Computed values

- SrLaH₅ (space group I4₁md): DFT-r2SCAN formation energy -0.67 eV/atom
- MoO(SO4) (space group P-1): DFT-HSE06 formation energy -1.54 eV/atom
- neodymium niobate (NdNbO₄) (space group C2/c): DFT-r2SCAN formation energy -3.40 eV/atom
- Sc5Sb4Se (space group R-3m): DFT-r2SCAN formation energy -1.25 eV/atom
- CaLa₇Ta₈O₈N₁₆ (space group P1): DFT-HSE06 formation energy -1.97 eV/atom
- Pt2Si (space group I4/mmm): DFT-PBEsol formation energy -0.75 eV/atom [measured: formation enthalpy -190 kJ/mol (298.15 K, calorimetry)]
- Cu₈CdBe₁₅Ga₈Te₃₂ (space group P4̄): HSEsol formation energy -0.43 eV/atom
- PdO2 (space group P42/mnm): DFT-r2SCAN formation energy -0.40 eV/atom
- SmBi2O4Br (space group P4/mmm): DFT-r2SCAN formation energy -2.15 eV/atom
- LiC5H3O4N2·H2O (space group P1): DFT-HSE06 formation energy -0.83 eV/atom
- M-LiTa₃O₈: r2SCAN+rVV10 formation energy -3.08 eV/atom
- In2GeI8 (space group C2/m): r2SCAN+rVV10 formation energy -0.50 eV/atom